DFT results

1. Cu2ScGaSe4 (space group I-42m): HSE energy of formation -0.9 eV per atom
2. Ag₈In (space group I4/mmm): PBEsol+D3(BJ) (remark: doubtful: it includes the strain energy of another functional's geometry) energy of formation 0.0 eV per atom
3. WMo2Ni (space group I4/mmm): AM05 energy of formation 0.2 eV per atom
4. HgV₂O₆ (space group C2/m): r²SCAN energy of formation -2.1 eV per atom
5. Ta₂NbAsSb₂ (space group Amm2): TM energy of formation -0.3 eV per atom
6. In2Sb2TeS3Se2 (space group Pm): PET-OMat-S+D3(BJ) (machine-learned potential) energy of formation -0.3 eV per atom
7. Sr₂MgS₃ (space group P-3m1): PET-MAD-S 1.6 (machine-learned potential) energy of formation -2.2 eV per atom
8. AgIn₃As₂Se₂ (space group P-4m2): HSE energy of formation -0.4 eV per atom
9. Na₂ScInI₆ (space group R3): r²SCAN energy of formation -1.4 eV per atom
10. VPt₂ (space group Cmcm): BLYP (remark: doubtful: it includes the strain energy of another functional's geometry) energy of formation -0.4 eV per atom [experimental value: VPt2 (Immm): formation enthalpy = -111.6 kJ/mol (direct synthesis calorimetry at 1473 K)]
11. ordered Ga₀.₅Al₁.₅NP (space group Pm): DFT-LDA energy of formation -0.8 eV per atom
12. VZrSnSe₆ (space group R3): RPA@r2SCAN energy of formation -0.8 eV per atom
13. ordered Sr₀.₇₅Ca₀.₂₅O (space group Cmmm): GGA-PBEsol energy of formation -2.8 eV per atom
14. Mg₃Sc₃Rh₂ (space group P-62m): r2SCAN+rVV10 energy of formation -0.5 eV per atom
15. TaMoRhPt (space group Pmmm): HSE (remark: doubtful: it includes the strain energy of another functional's geometry) energy of formation -0.6 eV per atom
16. AuInSn (space group P6₃mc): PET-OMat-S (machine-learned potential) energy of formation -0.1 eV per atom
17. TiAu₂Zn (space group P4/mmm): GGA-PBEsol energy of formation -0.4 eV per atom
18. Sr₃Zn₃Bi₂AsH₃ (space group R3): PET-OMAD-S (machine-learned potential) energy of formation -0.6 eV per atom
19. NaHf₂N₃ (space group P-3m1): RPA@r2SCAN energy of formation -1.6 eV per atom
20. TiPt₂S₅Se (space group P3m1): HSE06+D3(BJ) energy of formation -0.8 eV per atom
21. InGa₂Sn (space group Fm-3m): WC energy of formation 0.0 eV per atom
22. Al₃RhGa₂ (space group Immm): HSE energy of formation -0.4 eV per atom
23. ZrPtIn (space group P-62m): WC energy of formation -0.8 eV per atom
24. SrO₂ (space group Cmcm): BEEF-vdW energy of formation -2.0 eV per atom [experimental value: SrO2 (I4/mmm): formation enthalpy = -633.4 kJ/mol (298 K)]
25. Ti₆O (space group Cmmm): GGA-PBEsol energy of formation -0.9 eV per atom
26. NaCl-type ZnTe: PET-OMAD-S (machine-learned potential) energy of formation -0.2 eV per atom [experimental value: ZnTe (F-43m): formation enthalpy = -117.57 kJ/mol]
27. ordered Na₀.₅Li₁.₅O (space group P-4m2): r²SCAN energy of formation -1.8 eV per atom
28. AgInTe₂ (space group R3m): r²SCAN energy of formation -0.3 eV per atom [experimental value: AgInTe2 (I-42d): formation enthalpy = -123 kJ/mol, or -0.3187 eV/atom]
29. LiNb₃O₈ (space group C2/c): rev-vdW-DF2 (remark: doubtful: it includes the strain energy of another functional's geometry) energy of formation -2.7 eV per atom
30. ordered Cd₀.₅Hg₀.₅Be₂S₃ (space group P3m1): r²SCAN energy of formation -0.9 eV per atom
31. InHBr₂ (space group P6₃/mmc): MS-PBEl (remark: doubtful: it includes the strain energy of another functional's geometry) energy of formation -0.1 eV per atom
32. ordered Mg₀.₃₇₅Cd₀.₃₇₅Zn₀.₂₅O (space group P4mm): GGA-PBEsol energy of formation -1.7 eV per atom